Computed values

r²SCAN run on BN [F-43m], +2.4% uniaxial strain along [001] finished: volume = 6.0 Å³/atom; vs lab value: unstrained BN (F-43m): volume 5.91 Å³/atom (diffraction)
GGA-PBEsol run on ZrHf3N4 [P-6m2] finished: volume = 11.5 Å³/atom
GGA-PBEsol run on AlTi2N MAX phase, P = 10 GPa finished: volume = 12.2 Å³/atom
PET-OMAD-S (machine-learned potential) run on half-Heusler PdScSb, P = 3 GPa finished: volume = 20.2 Å³/atom
PET-OMAD-S (machine-learned potential) run on Zn3V [Pm-3m], P = 4 GPa finished: volume = 12.9 Å³/atom; vs lab value: Zn3V (Pm-3m) at ambient pressure: volume 14.24 Å³/atom (diffraction)
r²SCAN run on MoTiC [I-4m2] finished: volume = 12.9 Å³/atom
revPBE run on L12 scandium trialuminide [Pm-3m], -4.5% (110) biaxial strain finished: volume = 16.4 Å³/atom
PET-OMAD-S (machine-learned potential) run on ZnCd3O4 [Pm-3m] finished: volume = 12.3 Å³/atom
GGA-PBEsol run on Ni3InN [Pm-3m] finished: volume = 11.2 Å³/atom
LDA run on rocksalt caesium hydride [Fm-3m] finished: volume = 30.8 Å³/atom; vs lab value: volume 32.40 Å³/atom (diffraction)
GGA-PBEsol run on CsCl-type SiRu finished: volume = 12.3 Å³/atom
GGA-PBEsol run on LuNi2B2C (lutetium nickel borocarbide) [I4/mmm] finished: volume = 10.3 Å³/atom